Calculated properties

| Compound | Symmetry | Case | Functional | Remark | Result | observed |
|---|---|---|---|---|---|---|
| tetragonal CdPb3Se4 | I4/mmm, no. 139 | chemically ordered, I4mm | HSE | - | theoretical energy band gap 0.00 eV | - |
| SrRuTeO6 | P312 | -0.75% biaxial strain in the (0001) plane | PBEsol+DMFT | - | maximum dynamically screened moment of a d shell in the paramagnetic state 1.722 μB; max. d-shell μ_inst 2.073 μB | - |
| hexagonal ZrCuLa3S7 | P6_3, no. 173 | under biaxial strain of -1.2% in the (10-10) plane | vdW-DF-C09 | - | theoretical direct band gap 1.963 eV | - |
| tetragonal WZn3N4 | I-42m, no. 121 | - | HSE12s | - | theoretical energy band gap 3.46 eV | WZn3N4 (Pmn21): band gap 4.0 eV (powder, diffuse reflectance) |
| tetragonal Ni2IrTa | P4/mmm, no. 123 | at the lattice parameters of TaCoNi2 | r²SCAN | - | average DOS within approximately ±0.2 eV of the Fermi level 0.221 states/eV per atom; average vF 3.514 10⁵ m/s; GH 178.6 GPa; E_VRH 468.4 GPa; second-order elastic constant C11 606.0 GPa; second-order elastic constant C12 408.6 GPa | - |
| trigonal Cu2Pd3Mg | P-3m1, no. 164 | under biaxial strain of +4.5% in the (10-10) plane | HSE | doubtful: the k-mesh, or the interpolation on it, may be too coarse | average DOS within approximately ±0.2 eV of the Fermi level 0.163 states/eV per atom | - |
| orthorhombic Ga3Al3Mn2 | C222, no. 21 | +2.4% equibiaxial strain in (001), other strain components zero | HSE | - | theoretical energy band gap 0.00 eV | - |
| orthorhombic GaCdZn6Ca8 | Cmmm, no. 65 | - | PET-OMat-S (machine-learned potential) | - | formation energy from the elements -0.29 eV/atom | - |